{"compound": "A15 AlV3", "system": "Sn_Al defect, 1 in 8", "method": "HSE12s", "average DOS within approximately ±0.4 eV of the Fermi level [states/eV per atom]": 0.992}
{"compound": "Mn4NbTi3", "space_group": "Pmmm", "method": "OFR2", "average DOS within approximately ±0.4 eV of the Fermi level [states/eV per atom]": 1.088}
{"compound": "CoRu5", "space_group": "R32", "system": "O_i[0] defect, 24-atom cell", "method": "r²SCAN", "average DOS within approximately ±0.4 eV of the Fermi level [states/eV per atom]": 0.896}
{"compound": "As2In7Sb5", "space_group": "C2/m", "system": "Sn_As defect, 1 in 6", "method": "v2-sregTM", "average DOS within approximately ±0.4 eV of the Fermi level [states/eV per atom]": 0.545}
{"compound": "CGaMnMo", "space_group": "P-3m1", "system": "Sn_Ga defect, 1 in 8", "method": "v2-sregTM", "average DOS within approximately ±0.4 eV of the Fermi level [states/eV per atom]": 0.454, "degree of spin polarisation around E_F [%]": -31.27, "net spin magnetic moment per cell [μB]": 17.34, "maximum local spin moment [μB]": 2.319}
{"compound": "fct CoPt", "method": "r²SCAN", "average DOS within approximately ±0.4 eV of the Fermi level [states/eV per atom]": 0.831, "degree of spin polarisation around E_F [%]": -64.24, "maximum local spin moment [μB]": 2.170, "measured": "ordered moment = 1.7 μB (for Co, on a powder)"}
{"compound": "AgRhTe4", "space_group": "P2/m", "method": "r²SCAN", "average DOS within approximately ±0.4 eV of the Fermi level [states/eV per atom]": 0.335}
{"compound": "Pd8Au", "space_group": "I4/mmm", "method": "r2SCAN+SOC", "average DOS within approximately ±0.4 eV of the Fermi level [states/eV per atom]": 1.598}
{"compound": "AlCNb2 MAX phase", "space_group": "P63/mmc", "method": "rev-vdW-DF2", "average DOS within approximately ±0.4 eV of the Fermi level [states/eV per atom]": 0.363}
{"compound": "GePdTi", "space_group": "P-62m", "method": "HSE", "average DOS within approximately ±0.4 eV of the Fermi level [states/eV per atom]": 0.348}
{"compound": "NTaTi", "space_group": "P3m1", "method": "r²SCAN", "average DOS within approximately ±0.4 eV of the Fermi level [states/eV per atom]": 0.273}
{"compound": "AuTlSb", "space_group": "Pna21", "system": "neutral Au vacancy (site 2 of 2), 24-atom cell", "method": "N12", "average DOS within approximately ±0.4 eV of the Fermi level [states/eV per atom]": 0.370}